- MgZr$_2$O$_5$ (No. 63): MACE-MPA-0 (machine-learned potential) (remark: without LO-TO splitting) highest phonon wavenumber at q = 0 (without LO–TO splitting) 649 cm^-1
- Sb2Te3, sheet, -1.5% biaxial strain in its plane: DFT (PBE) (remark: without LO-TO splitting) highest phonon wavenumber at q = 0 (without LO–TO splitting) 175 cm^-1
- ZrVCl6 (Fm-3m): DFT (PBE) (remark: not the ground state; without LO-TO splitting) highest phonon wavenumber at q = 0 (without LO–TO splitting) 362 cm^-1
- B2 ScRu (Pm-3m), at 4 GPa: MACE-MPA-0 (machine-learned potential) (remark: without LO-TO splitting) highest phonon wavenumber at q = 0 (without LO–TO splitting) 175 cm^-1
- In$_4$Al$_4$P$_4$Sb$_3$As (No. 160), +1% biaxial strain parallel to (0001), zero out-of-plane strain: PET-MAD-S 1.6 (machine-learned potential) (remark: without LO-TO splitting) highest phonon wavenumber at q = 0 (without LO–TO splitting) 407 cm^-1
- Ga4Al2P3As3 (P3m1): SevenNet-l3i5 (machine-learned potential) (remark: without LO-TO splitting) highest phonon wavenumber at q = 0 (without LO–TO splitting) 385 cm^-1
- AlB2-type scandium diboride (No. 191), -1.5% axial strain in the [1-100] direction: DFT (PBE) (remark: without LO-TO splitting) highest phonon wavenumber at q = 0 (without LO–TO splitting) 816 cm^-1
- zirconium monosilicide (No. 65): WC (remark: without LO-TO splitting) highest phonon wavenumber at q = 0 (without LO–TO splitting) 330 cm^-1
- CoCu$_2$Al$_2$ (No. 160): PET-OMat-S (machine-learned potential) (remark: without LO-TO splitting) highest phonon wavenumber at q = 0 (without LO–TO splitting) 362 cm^-1
- PbSnSSe (R3m): PET-OMAD-S (machine-learned potential) (remark: without LO-TO splitting) highest phonon wavenumber at q = 0 (without LO–TO splitting) 183 cm^-1
- wurtzite InAs (P63mc): DFT (PBE) (remark: without LO-TO splitting) highest phonon wavenumber at q = 0 (without LO–TO splitting) 203 cm^-1; vs experimental value: InAs (P63mc): highest zone-centre phonon = 217.2 cm⁻¹ (nanostructure, 78 K, Raman scattering)
- orthorhombic SiSe2 (Ibam): rev-vdW-DF2 (remark: without LO-TO splitting) highest phonon wavenumber at q = 0 (without LO–TO splitting) 484 cm^-1; vs experimental value: highest zone-centre phonon = 515 cm⁻¹ (bulk chain structure of edge-sharing tetrahedra, Raman)
- MgZnO$_2$ (No. 160), (10-10) biaxial strain, ε = +2%: DFT (PBE) (remark: without LO-TO splitting) highest phonon wavenumber at q = 0 (without LO–TO splitting) 511 cm^-1
- BeCd2Se2Te (P3m1): DFT (PBE) (remark: without LO-TO splitting) highest phonon wavenumber at q = 0 (without LO–TO splitting) 496 cm^-1
- Tl$_2$Te$_5$ (No. 87): MACE-MPA-0 (machine-learned potential) (remark: without LO-TO splitting) highest phonon wavenumber at q = 0 (without LO–TO splitting) 135 cm^-1
- ScAlN$_2$ (No. 166): PET-OMat-S (machine-learned potential) (remark: without LO-TO splitting) highest phonon wavenumber at q = 0 (without LO–TO splitting) 667 cm^-1
- InGaZnO4 (R3m), +1.2% biaxial strain in the (0001) plane: SevenNet-l3i5 (machine-learned potential) (remark: without LO-TO splitting) highest phonon wavenumber at q = 0 (without LO–TO splitting) 599 cm^-1
- L10 NiFe (P4/mmm), -0.5% biaxial strain in the (001) plane: DFT (PBE) (remark: without LO-TO splitting) highest phonon wavenumber at q = 0 (without LO–TO splitting) 290 cm^-1
- Be$_3$ZnO$_4$ (No. 38): DFT (PBE) (remark: without LO-TO splitting) highest phonon wavenumber at q = 0 (without LO–TO splitting) 885 cm^-1
- NbAs (I41md), -1% biaxial strain in the (001) plane: DFT (PBEsol) (remark: without LO-TO splitting) highest phonon wavenumber at q = 0 (without LO–TO splitting) 277 cm^-1; vs experimental value: unstrained NbAs (body-centred tetragonal, non-centrosymmetric (C4v), I41md): highest zone-centre phonon = 275 cm⁻¹ (single crystal, 300 K, Raman spectroscopy)
- GaTaCGe (P3m1): MACE-MPA-0 (machine-learned potential) (remark: without LO-TO splitting) highest phonon wavenumber at q = 0 (without LO–TO splitting) 469 cm^-1
- nitratine (sodium nitrate) (No. 167): DFT (PBE) (remark: without LO-TO splitting) highest phonon wavenumber at q = 0 (without LO–TO splitting) 1369 cm^-1; vs experimental value: NaNO3 (R-3c): highest zone-centre phonon = 1384 cm⁻¹ (powder, film, micro-Raman)
- W$_2$GeSi$_3$ (No. 6): SevenNet-l3i5 (machine-learned potential) (remark: without LO-TO splitting) highest phonon wavenumber at q = 0 (without LO–TO splitting) 465 cm^-1
- Cr$_3$FeO$_6$ (No. 146): MACE-MPA-0 (machine-learned potential) (remark: without LO-TO splitting) highest phonon wavenumber at q = 0 (without LO–TO splitting) 574 cm^-1
- Ga$_2$AlSbAs$_2$ (No. 156): DFT (PBEsol) (remark: without LO-TO splitting) highest phonon wavenumber at q = 0 (without LO–TO splitting) 364 cm^-1
- TiNb3Cu6Al2 (P-3m1): PET-OMat-S (machine-learned potential) (remark: without LO-TO splitting) highest phonon wavenumber at q = 0 (without LO–TO splitting) 263 cm^-1
- HfTiC$_2$ (No. 59): PET-MAD-S 1.6 (machine-learned potential) (remark: without LO-TO splitting) highest phonon wavenumber at q = 0 (without LO–TO splitting) 675 cm^-1
- wurtzite cadmium sulfide (No. 186): DFT (PBE) (remark: without LO-TO splitting) highest phonon wavenumber at q = 0 (without LO–TO splitting) 280 cm^-1; vs experimental value: CdS (F-43m): highest zone-centre phonon = 246 cm⁻¹ (film, 4.1 nm, 100 K, in situ resonant Raman)
- Ti3NbC4 (P-43m): GFN1-xTB (tight binding) (remark: without LO-TO splitting) highest phonon wavenumber at q = 0 (without LO–TO splitting) 646 cm^-1
- cadmoselite (cadmium selenide), (0001) biaxial strain, ε = +0.8%: bond-order (force field) (remark: without LO-TO splitting) highest phonon wavenumber at q = 0 (without LO–TO splitting) 225 cm^-1
- SrPbTiSnO$_6$ (No. 25): DFT (LDA) (remark: without LO-TO splitting) highest phonon wavenumber at q = 0 (without LO–TO splitting) 799 cm^-1
- Ca$_2$ZrSnO$_6$ (No. 123): rigid-ion Morse (force field) (remark: without LO-TO splitting) highest phonon wavenumber at q = 0 (without LO–TO splitting) 985 cm^-1